Task: estimate the PBEsol on HSE06 bands with spin–orbit coupling result for rhombohedral InGaAl2N4 (R3m, #160).
Answer: in-plane (ab) hole mobility at 300 K 37.31 cm²/Vs, hole drift mobility μ_p (∥ c, T = 300 K) 0.063 cm²/Vs, average hole mobility in the strained plane at 300 K 37.31 cm²/Vs and μ_h (300 K, perpendicular to the strained plane) 0.063 cm²/Vs

When CdSe (P63mc) is measured, the hole mobility is 50 cm²/(V s) (300 K) and the hole mobility is 75 cm²/(V s) (single crystal, 298 K, drift mobility, semi-insulating, vapour-grown, transient EBC time-of-flight).
Task: estimate the PBEsol on HSE06 bands with spin–orbit coupling result for wurtzite cadmium(II) selenide (P63mc, #186).
Answer: in-plane (ab) hole mobility at 300 K 40.32 cm²/Vs, hole drift mobility μ_p (∥ c, T = 300 K) 33.28 cm²/Vs, average hole mobility in the strained plane at 300 K 36.80 cm²/Vs and μ_h (300 K, perpendicular to the strained plane) 40.32 cm²/Vs

Task: estimate the PBEsol on HSE06 bands with spin–orbit coupling result for chalcopyrite magnesium silicon diphosphide.
Answer: in-plane (ab) hole mobility at 300 K 217.1 cm²/Vs, hole drift mobility μ_p (∥ c, T = 300 K) 349.5 cm²/Vs, 300 K mobility of holes in the loading direction 349.5 cm²/Vs and mean transverse hole mobility μ_h (⊥ loading axis, T = 300 K) 217.1 cm²/Vs

As measured, Se (P3121) has a hole mobility of 5 cm²/(V s) (metallic) and a hole mobility of 28 cm²/(V s) (single crystal, along c, 300 K, magnetoconductivity up to 30 kG).
Task: estimate the PBEsol on HSE06 bands with spin–orbit coupling result for trigonal Se (P3121).
Answer: in-plane (ab) hole mobility at 300 K 29.08 cm²/Vs, hole drift mobility μ_p (∥ c, T = 300 K) 89.19 cm²/Vs, average hole mobility in the strained plane at 300 K 59.13 cm²/Vs and μ_h (300 K, perpendicular to the strained plane) 29.08 cm²/Vs

Task: estimate the PBEsol on HSE06 bands with spin–orbit coupling result for rhombohedral ScGaN2 (R-3m, #166) (remark: doubtful: the k-mesh, or the interpolation on it, may be too coarse).
Answer: in-plane (ab) hole mobility at 300 K 47.48 cm²/Vs, hole drift mobility μ_p (∥ c, T = 300 K) 235.1 cm²/Vs, 300 K mobility of holes in the loading direction 47.48 cm²/Vs and mean transverse hole mobility μ_h (⊥ loading axis, T = 300 K) 141.3 cm²/Vs